Simulation summary

[r2SCAN-L] MoRuTaV [P4mm, tetragonal], +1% (100) biaxial strain: DOS near E_F (about ±0.2 eV) = 0.436 states/eV per atom, mean magnitude of the group velocity on the Fermi surface = 3.574 10⁵ m/s, energy relative to the unstrained structure = 4.272 meV per atom, mean in-plane normal stress in the tension-positive convention = 4.656 GPa
[DFT (LDA)] BeS4TeZn4 [R3m, rhombohedral] (remark: doubtful: it includes the strain energy of another functional's geometry): E_f = -0.7 eV per atom
[DFT (r2SCAN)] Li2YO6I [R-3], at 4 GPa (remark: without LO-TO splitting): highest optical phonon frequency at Γ = 783 1/cm
[PBEsol+D3(BJ)] Mg2S3TeZn2 [R3m, rhombohedral], +1.5% (0001) biaxial strain: calculated min. direct gap = 0.299 eV
[DFT (r2SCAN)] Al2Ti3 [R-3m, rhombohedral]: a = 4.481 Å, lattice parameter c = 14.24 Å, density ρ = 3.976 g cm⁻³, nearest-neighbor distance averaged over all atoms = 2.721 Å
[PET-OMat-S (machine-learned potential)] SrC6 [R-3m] (remark: without LO-TO splitting): highest optical phonon frequency at Γ = 1424 1/cm; vs lab value: SrC6 (P63/mmc): highest zone-centre phonon = 1501 cm⁻¹ (polycrystal, Raman)
[DFT-PBEsol] TaTi2MoP4 [Pmm2] (remark: without LO-TO splitting): highest optical phonon frequency at Γ = 411 1/cm
[hybrid DFT (HSE06)] CdZn3O4 [R3m], -2.4% biaxial strain in the (11-20) plane: average volume per atom = 13 Å³/atom
[PBEsol+DMFT] InLiRh2 [Fm-3m, cubic]: largest long-lived d-shell local moment in the paramagnetic state = 0.090 μ_B, instantaneous d-shell moment (maximum over sites) = 1.139 μ_B, ratio of the quasiparticle effective mass to the band mass = 1.193
[revTPSS] CN2Ta2V [Cm, monoclinic] (remark: doubtful: it includes the strain energy of another functional's geometry): E_f = -0.9 eV per atom
[DFT-PBEsol] Cs5F2H4Na [Cmmm, orthorhombic]: calculated VBM–CBM gap = 2.5 eV
[PET-OMat-S (machine-learned potential)] ordered Zr2.5Ti0.5Sn [I4/mmm, tetragonal], strained +4.5% in shear between [001] and [110]: energy relative to the unstrained structure = 7.967 meV per atom, shear stress τ = 2.565 GPa
[DFT (r2SCAN)] As2CdK4 [R-3m, rhombohedral], same cell size and shape as K4CdP2: calculated min. direct gap = 1.216 eV
[PET-OMat-S (machine-learned potential)] Ag4I5Li [R-3m, rhombohedral] (remark: without LO-TO splitting): highest optical phonon frequency at Γ = 233 1/cm
[BLYP+D3] ordered In0.8Al0.2N [R3m, rhombohedral]: average volume per atom = 15 Å³/atom
[DFT-PBEsol] AgSe2Y [P-421m, tetragonal]: E_f = -1.2 eV per atom